Compound; Space group; measured; Functional; Atomic volume [Å3/atom]
Al1 Cu2 Pt1 Sc4; R-3m; -; r2SCAN; 17.8
Al1 Ir1 Ti4; C2/m; -; r2SCAN; 15.9
Cu1 Mg3 Pd2; Cmmm; -; r2SCAN; 15.6
Ag4 Al1 Mg1; Amm2; -; r2SCAN; 17.0
Mg1 Y1; Cmmm; Mg1 Y1 (Pm-3m): volume = 27.65 Å³/atom (diffraction); r2SCAN; 27.9
Al9 Ba1 Ni1; P6_3/mmc; -; r2SCAN; 18.5
Cu2 Mg3 Zn9; Immm; -; r2SCAN; 15.3
Ag1 Hf1 K1 S3; P2_1/m; -; r2SCAN; 23.5
In2 Na3 O6 Pd1; C2/m; -; r2SCAN; 12.0
Ag1 Gd1 Se1 Sr1 Te2; Cmcm; -; r²SCAN+rVV10; 28.8
C18H20; P2_1/c; volume = 8.95 Å³/atom (298 K, diffraction); r²SCAN+rVV10; 8.2
Ru6 V5 Zn1; Immm; -; r2SCAN; 13.3
Cl1 O3 Re1; P2_1/c; -; r²SCAN+rVV10; 17.8
FrAg3S2; P-3m1; -; r²SCAN+rVV10; 30.0
Nb6 Sn1 W1; Pm-3; -; r2SCAN; 18.1
C16H15N3O6; P1; volume = 9.05 Å³/atom (193 K, diffraction); r²SCAN+rVV10; 8.6